1. FePtPdNi in Pmmm, biaxially strained by -2.4% in the (010) plane: PBE atomic volume 13.3 Å³/atom
2. cubic perovskite KZnF₃: PBE lowest optical phonon frequency at Γ (imaginary shown as negative) 114.1 cm^-1, direction-averaged optical dielectric constant 2.375, static refractive index n(0) averaged over directions 1.541, birefringence n∥ − n⊥ relative to the optic axis 0.000 [lab value: electronic permittivity = 2.17 (single crystal, infrared reflectivity at room temperature), refractive index = 1.53 (at 589 nm)]
3. Y₄Ni₁₆B₃C in P6̄m2: PBE max. atomic spin moment ms 0.000 Bohr magnetons
4. Ti₃AlN₄ in Pm3̄m, in the Sc₃AlN₄ lattice: PBEsol max. atomic spin moment ms 0.000 Bohr magnetons
5. SnSiO4 in Cmmm, +2.25% shear strain between [100] and [010]: rigid-ion Morse (force field) lowest optical phonon frequency at Γ (imaginary shown as negative) -217.2 cm^-1
6. BiSbSeTe₂ in Cm: PBE+D3(BJ) lattice parameter a 19.80 Å, b lattice parameter 4.241 Å, cell length c 7.337 Å, D_calc 7.229 g/cm³, average nearest-neighbor distance 2.967 Å, lattice angle β of the conventional cell 97.36 degrees
7. TiNbN₂ in P6̄m2, in the HfNbN₂ lattice: PBE average nearest-neighbor distance 2.242 Å, average Ti-site bond length (6 nearest neighbors) 2.241 Å
8. Zr₇P₄O₈ in P1̄: PBE calculated E_gap 0.62 eV
9. Fe2Mn in P-3m1: PBEsol (remark: not the ground state) E_f 0.03 eV per atom
10. Cd2SSe in R-3m, -0.8% biaxial strain in the (0001) plane: PET-OMat-S (machine-learned potential) E_strained − E_unstrained 1.022 meV per atom, half-trace of the in-plane stress tensor (compression negative) -0.932 GPa
11. In₃GaN₄ in P4̄3m: MACE-MPA-0 (machine-learned potential) lowest optical phonon frequency at Γ (imaginary shown as negative) 115.5 cm^-1
12. Sr₂Mn₂ZnBi₃ in I4mm: PBEsol atomic volume 27.4 Å³/atom